| crystal | space group | case | theory | remark | result | measured |
|---|---|---|---|---|---|---|
| Ge2SiC | P-4m2 | - | LAK | - | N(E) within ~0.4 eV of E_F 0.034 states/eV per atom | - |
| NiPtSi₂ | Pmc2₁, No. 26 | - | r2SCAN meta-GGA | - | a 3.444 angstrom; unit cell dimension b 5.812 angstrom; cell length c 5.382 angstrom; density 9.555 g/cm^3; mean NN distance 2.317 angstrom; min. internuclear distance 2.294 angstrom | - |
| ScSbSeTe2 | R3m | sheet, 2 layers | r2SCAN+D3(BJ) | - | mean NN distance 2.851 angstrom; vertical height h between the lowest and highest atoms 16.99 angstrom; mean spacing of neighbouring layers 10.03 angstrom | - |
| In₃GaSb₄ | Amm2, No. 38 | neutral Ga vacancy, 32-atom cell | DFT (PBEsol) | - | average outward relaxation of the first-neighbor shell around the defect -0.333 angstrom; displacement d_max of the most displaced host atom 0.416 angstrom | - |
| hexagonal-diamond germanium | P6₃/mmc, No. 194 | (0001) surface, 9.9 Å film, hydrogen-capped | r2SCAN meta-GGA | - | electron affinity (EA) 3.89 eV | - |
| NiRuSi₂ | - | (110)-oriented film, about 8 Å thick, with Co for the outermost Ru | DFT (PBE) | - | work function Φ 4.84 eV | - |
| GaVC2 | P63mc | (11-20) surface, 5.0 Å film | HSE06 hybrid DFT | - | calculated minimum direct band gap 1.155 eV | - |
| Sn₂TiZrBa₄O₁₂ | I4/mmm, No. 139 | - | DFT-LDA | doubtful: it includes the strain energy of another functional's geometry | enthalpy of formation -3.08 eV atom⁻¹ | - |
| B2 RuTi | Pm-3m | (110) surface, 10.9 Å film | r2SCAN+rVV10 | - | work function Φ 4.66 eV | - |
| Co | Fd-3m | Ag substituting for Co (16-fold site), 1 in 24 | revPBE | - | N(E) within ~0.4 eV of E_F 1.152 states/eV per atom; spin polarisation near the Fermi level -68.43 %; cell spin magnetic moment 39.28 μ_B; largest atomic spin magnetic moment 1.771 μ_B | - |
| ScYLa₂O₆ | Pm, No. 6 | - | DFT (PBE) | - | bulk modulus B_0 63 GPa | - |
| AlTaCSi | R3m, No. 160 | substitutional Ag on the Al site, 14.3% Ag | DFT (PBE) | - | a 3.080 angstrom; cell length c 19.81 angstrom; average distance from the impurity site to the 3 nearest atoms 2.420 angstrom; relative change in volume per atom 1.814 % | - |
| Al₉Ir₂ | P2₁/c, No. 14 | (001) surface, 13.1 Å film | DFT (PBE) | - | N(E_F) 0.334 states/eV per atom | - |
| MoWTaSi₆ | Fmm2, No. 42 | - | PET-MAD-S 1.6 (machine-learned potential) | - | lowest zone-center optical phonon frequency (negative if imaginary) 138.8 cm-1 | - |
| Al₃B₅N₈ | Cm, No. 8 | neutral N vacancy (site 7 of 8), 32-atom cell | r2SCAN+D4 | doubtful | calculated largest spacing between adjacent energy levels near the Fermi level 1.522 eV | - |
| MoTiGe₂Si₂ | C2, No. 5 | (100) surface, 4.2 Å film | vdW-DF-cx | - | calculated VBM–CBM gap 0.00 eV | - |
| B1 aluminium arsenide | - | (001) surface, 15.9 Å film | PBE+D3(BJ) | - | work function Φ 4.68 eV | - |
| ZnP₂ (zinc diphosphide) | - | (001)-oriented film, about 14 Å thick, with Sb for the outermost P | revTPSS | - | electron affinity (EA) 3.10 eV | - |
| GeSiC₂ | P3m1, No. 156 | neutral C antisite on the Si site (site 2 of 2), 32-atom cell, from the pure elements | PBE+D3(BJ) | doubtful: it includes the strain energy of another functional's geometry | E_f 4.47 eV | - |
| Pb₂SSe | Pmn2₁, No. 31 | (100) surface, 6.4 Å film | DFT (PBEsol) | - | mean NN distance 2.688 angstrom; film thickness t from the outermost nuclear positions 4.171 angstrom; min. internuclear distance 2.513 angstrom | - |
| InAlN2 | R-3m | (11-20) surface, 7.7 Å film | PET-OMAD-S (machine-learned potential) | - | surface energy per unit area 2.02 J m⁻² | - |
| Cr₈CN₃ | C222, No. 21 | - | DFT (PBEsol) | - | density 6.938 g/cm^3; mean NN distance 1.891 angstrom; a 5.491 angstrom; unit cell dimension b 7.459 angstrom; cell length c 5.494 angstrom; average nearest-neighbor distance around Cr (CN = 3) 1.925 angstrom | - |
| AuK₅PAs | P6₃mc, No. 186 | neutral Au vacancy, 32-atom cell, from the pure elements | DFT-LDA | - | E_f 2.25 eV | - |
| Cd₂Zn₃S₄Se | Cm, No. 8 | - | r2SCAN meta-GGA | - | average nearest-neighbor distance around Cd (CN = 4) 2.550 angstrom; average nearest-neighbor distance around Zn (CN = 4) 2.373 angstrom | - |
| GaAlP2 | - | (11-20) film, about 8 Å thick ({110} on the underlying cubic axes), with N for the outermost P | HSE06@PBE | - | calculated VBM–CBM gap 1.00 eV | - |
| WNbTe₂S₂ | - | two-dimensional structure | DFT (PBEsol) | doubtful | work function Φ 4.90 eV | - |
| orthorhombic germanium monoselenide | - | - | PET-OMAD-S (machine-learned potential) | doubtful: it includes the strain energy of another functional's geometry | enthalpy of formation -0.23 eV atom⁻¹ | formation enthalpy -50.3 kJ/mol (298.15 K) |
| Cu₃Co₂IrMoW | Pm, No. 6 | - | DFT-LDA | - | calculated VBM–CBM gap 0.00 eV | - |
| Ge₂SSe | Pmn2₁, No. 31 | - | rev-vdW-DF2 | - | calculated largest spacing between adjacent energy levels near the Fermi level 0.774 eV; calculated E_gap (HOMO-LUMO) 0.774 eV | Ge2SSe (alloy, Pnma): band gap 1.38 eV (polarised absorption and photoreflectance) |
| Pt₃CoGe₂Si₂ | Pm, No. 6 | neutral Co antisite on the Si site (6-fold site), 32-atom cell | DFT (PBEsol) | - | N(E) within ~0.4 eV of E_F 0.393 states/eV per atom; spin polarisation near the Fermi level -24.22 %; cell spin magnetic moment 2.782 μ_B; largest atomic spin magnetic moment 1.930 μ_B | - |
| Ga₂In₄P₃SbAs₂ | Cm, No. 8 | - | DFT (PBEsol) | - | V/N 25.8 Å³/atom | - |
| CoNi3Si4 | Pm | under +2% of biaxial strain in the (100) plane (on the ordered crystal's own axes) | r2SCAN meta-GGA | - | N(E) within ~0.4 eV of E_F 0.280 states/eV per atom | - |